When rhombohedral Li1 Sb1 Te2 in #166 is calculated with PET-OMAD-S (machine-learned potential), the mean atomic volume is 27 Å³ per atom. In experiments on Pt3Sn (Pm-3m) at ambient pressure, the volume is 16.00 Å³/atom (diffraction). When L12 Pt3Sn in Pm-3m (at 12 GPa) is calculated with SCAN, the mean atomic volume is 15 Å³ per atom. Experiment gives unstrained PbTiO3 (P4mm) a volume of 12.62 Å³/atom (298 K, diffraction). We ran PBEsol on tetragonal lead titanium oxide in #99 (biaxially strained by +1.6% in the (001) plane) and found that its mean atomic volume is 13 Å³ per atom. In the lab, SrS (Fm-3m) at ambient pressure shows a volume of 27.27 Å³/atom (diffraction). When NaCl-type strontium sulphide (under 2 GPa) is calculated with r²SCAN, the mean atomic volume is 27 Å³ per atom. When tetragonal Cu1 Ir1 in #123 is calculated with PBE, the mean atomic volume is 13 Å³ per atom. In experiments on Ir (Fm-3m), the volume is 14.15 Å³/atom (diffraction). We ran PBE on face-centered cubic iridium and found that its mean atomic volume is 15 Å³ per atom. As measured, CuS2 (P21) has a volume of 15.46 Å³/atom (293 K, diffraction). We ran LDA on orthorhombic copper disulfide in #58 and found that its mean atomic volume is 15 Å³ per atom. Experimentally, unstrained AuAl2 (Fm-3m) has a volume of 18.00 Å³/atom (diffraction). We ran SevenNet-l3i5 (machine-learned potential) on purple plague (AuAl2) in Fm-3m (-1% biaxial strain in the (001) plane) and found that its mean atomic volume is 18 Å³ per atom.